Calculated properties

AcOH (R-3m)
functional: HISS
calculated VBM–CBM gap: 4.89 eV

PtTa2Te3Se3 (Cm)
functional: HSE06
calculated VBM–CBM gap: 0.00 eV

zirconium niobium nitride ZrNb2N (P4/nmm)
functional: WC
calculated VBM–CBM gap: 0.00 eV

strontium silver telluride SrAg2Te2 (P-3m1), (11-20)-oriented surface, film thickness 9.3 Å
functional: vdW-DF-C09
calculated VBM–CBM gap: 1.35 eV

GeSeTe (P3m1), two-dimensional structure, number of layers: 1
functional: HSE06+D3(BJ)
calculated VBM–CBM gap: 0.00 eV

Hf-Ru-Ni compound Hf3Ru2Ni (P4/mmm), (110)-oriented surface, film thickness 6.8 Å
functional: HSE06
calculated VBM–CBM gap: 0.00 eV

TlCuS (P4/nmm), sheet, 2 layers
functional: rVV10
calculated VBM–CBM gap: 0.44 eV

Ta-Sn compound TaSn2 (I4/mcm), (101)-oriented surface, film thickness 8.6 Å
functional: r2SCAN+SOC
calculated VBM–CBM gap: 0.00 eV

TiSnS2Se2 (Imm2), (110)-oriented surface, film thickness 5.1 Å
functional: HSE06
calculated VBM–CBM gap: 0.00 eV

barium gold fluoride BaAu2F12 (P-4m2)
functional: r2SCAN+D3(BJ)
calculated VBM–CBM gap: 2.19 eV

Ruddlesden-Popper Sr2TiO4 (I4/mmm), (100) surface, 9.7 Å film
functional: HSE06
calculated VBM–CBM gap: 3.32 eV
expt.: bulk Sr2TiO4 (Ruddlesden-Popper n=1 layered perovskite, tetragonal, I4/mmm): band gap = 3.33 eV (powder, UV-Vis diffuse reflectance)

Pd4Cu3In2 (C2/m), (001) surface, 15.9 Å film
functional: HSE06
calculated VBM–CBM gap: 0.00 eV

Ba2HfS2Se2 (I4/mmm), (100) surface, 12.3 Å film
functional: sX-LDA
calculated VBM–CBM gap: 1.02 eV

Ca-Ag-Sn compound CaAg2Sn2 (Fmmm)
functional: LDA
calculated VBM–CBM gap: 0.00 eV

LiBiF4 (I41/a), (001) surface, 5.6 Å film
functional: HSE06
calculated VBM–CBM gap: 5.87 eV

iron gallium sulfide Fe2Ga2S5 (P63/mmc)
functional: PBEsol+DMFT
remark: not the ground state
calculated VBM–CBM gap: 0.00 eV

TaRhCoZn (I-4m2), (100) surface, 4.0 Å film
functional: HSE12+SOC
calculated VBM–CBM gap: 0.00 eV

Ru-Pt-Cu-Al compound Ru2PtCuAl2 (Cmmm)
functional: r2SCAN+D3(BJ)-ATM+SOC
calculated VBM–CBM gap: 0.00 eV

beta-lanthanum disulfide, (100)-oriented surface, film thickness 4.0 Å
functional: HISS
remark: doubtful: the cells may differ in a second way, such as a distortion that only some of them made, so their differences needn't come from the stated change
calculated VBM–CBM gap: 4.35 eV

Hf-In compound Hf2In5, (100) thin film, with a thickness of about 10 Å
functional: v2-sregTM
calculated VBM–CBM gap: 0.00 eV

Nb2B3 (Cmcm), (001) surface, 4.7 Å film
functional: HSE12s
calculated VBM–CBM gap: 0.00 eV

RhSbSe4 (C2/m), sheet, 4 layers
functional: r2SCAN+D3(BJ)
calculated VBM–CBM gap: 0.64 eV

MoVSeTe3 (C2/m), sheet, 4 layers
functional: HSE06
calculated VBM–CBM gap: 0.00 eV

La-Hg compound LaHg2, (11-20) thin film, ≈8 Å thick, Hg → Cu substitution at the outermost Hg sites
functional: r²SCAN
calculated VBM–CBM gap: 0.00 eV

Sr-Cu compound Sr2Cu (Pnma)
functional: HSE06
calculated VBM–CBM gap: 0.00 eV

Al4AsSb3 (P3m1), (11-20)-oriented surface, film thickness 6.4 Å
functional: HSEsol
calculated VBM–CBM gap: 1.17 eV

ScNiP (Pnma), (010) surface, 5.6 Å film
functional: PBEsol+DMFT
calculated VBM–CBM gap: 0.00 eV

Co-Ag-Al compound CoAgAl2 (Fm-3m)
functional: PBEsol
calculated VBM–CBM gap: 0.00 eV

Ba5CaAs6 (Amm2)
functional: PBEsol
calculated VBM–CBM gap: 0.23 eV

Mg-Nb-Os-Ga compound MgNbOsGa (F-43m), (110)-oriented surface, film thickness 15.5 Å
functional: HSE06
calculated VBM–CBM gap: 0.00 eV

titanium gallium oxide Ti3GaO (Cmcm), (110)-oriented surface, film thickness 8.9 Å
functional: PBEsol
calculated VBM–CBM gap: 0.00 eV
expt.: bulk Ti3GaO (Cmcm): band gap = 0 eV (metallic, no gap)

Zn4Ge4Te3Se (P3m1)
functional: HSE06
calculated VBM–CBM gap: 0.00 eV